Within PBE, TaMoGe2Si2 in Cm is found to have an E_f of -0.3 eV atom⁻¹. Within HSEsol, Cu3In2ScO6 in No. 164 is found to have a calculated min. direct gap of 2.734 eV. Within MACE-MPA-0 (machine-learned potential), Cr3Si in No. 225 is found to have an average volume per atom of 11 Å³/atom. When Cr3Si (Pm-3n) is measured, the volume is 11.81 Å³/atom (diffraction). Within SevenNet-0 (machine-learned potential), CuPbAs in No. 131 is found to have an E_f of 0.2 eV atom⁻¹. TiTaNb2N4 in No. 123 (P = 4.5 GPa) was studied in PET-OMat-S (machine-learned potential), where its average volume per atom equals 11 Å³/atom. Within SevenNet-l3i5 (machine-learned potential), GeSnSi4N8 in P1 (+1.2% uniaxial strain along [100]) is found to have an average volume per atom of 11 Å³/atom. Within PBEsol, Mn6SiSnC2 in No. 123 (+2.4% isotropic strain within the (001) plane) is found to have a total magnetic moment per atom of 0.6 μB per atom. GeSiN2O in No. 8 (-3.6% isotropic strain within the (001) plane) was studied in AM05, where its energy relative to the unstrained structure equals 30.66 meV atom⁻¹ and its half-trace of the in-plane stress tensor (compression negative) equals -10.71 GPa. Within revPBE, AgAu3O2 in No. 166 (-0.75% isotropic strain within the (0001) plane) is found to have an average volume per atom of 19 Å³/atom. Within PBEsol, an atomically thin sheet of GeS (in-plane uniaxial ε = -1.2%, ⊥ shortest lattice translation) is found to have a unit cell dimension a of 3.756 Å, a ⟨dNN⟩ of 2.374 Å, a z_max − z_min of the atomic positions of 2.407 Å, a minimum first-shell coordination distance d_min of S of 2.374 Å, a longest center-to-vertex distance in the S coordination polyhedron of 2.513 Å and a resulting in-plane strain in the transverse direction of 0.561 %. Within r2SCAN, Si4C in Cm (+0.5% biaxial strain in the (0001) plane) is found to have a unit cell dimension a of 6.148 Å, a lattice parameter b of 3.546 Å, a lattice parameter c of 14.87 Å, a mass density of 2.573 g/cm³, a ⟨dNN⟩ of 2.096 Å and a minimum first-shell coordination distance d_min of C of 1.883 Å. Within LDA, cubic perovskite BaTiO3 (+1% uniaxial strain parallel to [001]) is found to have an energy relative to the unstrained structure of 0.958 meV atom⁻¹ and an axial stress under uniaxial loading (tensile positive) of 2.704 GPa.